Calculated properties

1. copper aluminum diselenide [#156]: LDA V/N 21.0 Å^3/atom; vs measured: CuAlSe2 (I-42d): volume = 21.54 Å³/atom (diffraction)